Calculated properties

reaction Ti(CH3CH(CH3)O)4* → Ti(CH3CH(CH3)O)3(CH3C(CH3)O)* + H* on Si-terminated C54-TiSi2(111) / rev-vdW-DF2 (remark: DFT didn't follow the whole path) / transition-state C–H bond length for the bond being broken: 1.87 Å / ν$_{imag}$ of the transition state (magnitude, slab frozen): 408 cm⁻¹ / transition-state net Bader charge of the adsorbate: -1.10 e / ΔZPE‡ (forward): -0.21 eV
Si-Ge bond breaking by F⁻(aq) in SiGe modeled as a SiH(GeH$_{3}$)(SiH$_{3}$)-GeH$_{3}$ cluster, with 3 extra explicit water molecules and 1 M etchant, via an associative route / ωB97M-V/C-PCM//B3LYP-D4 (remark: this method missed its lab check; no saddle was found, so a constrained structure stands in for it) / G$_{rel}$(TS2) at 25 °C (Si–Ge bond rupture, isolated reactants = 0): 73.7 kJ/mol
Nb$_{2}$N (diniobium nitride) in P-31m / RPBE on r2SCAN geometries / E$_{form}$: -0.81 eV/atom; vs experimental value: formation enthalpy = -255.6 kJ/mol (298.15 K, combustion bomb calorimetry)
hydroxylated β-Ga$_{2}$O$_{3}$(010) with 5.8 terminal and 5.8 bridging OH/nm², reaction O-H* + SnCl4 → O-SnCl3* + HCl (first ligand exchange), 1.37 nm² surface cell / rev-vdW-DF2//r2SCAN+rVV10 (remark: not checked against measurements) / energy of adsorption before reaction, with negative values for bound states: -1.49 eV / energy change on going from the separated reactants to the separated products: -0.25 eV / energy change from the separated reactants to the separated products, at the energetically preferred site found: -0.89 eV / reaction energy ΔE, separated reactants → adsorbed products (before desorption): -0.36 eV / energy of desorption of the gaseous product: 0.11 eV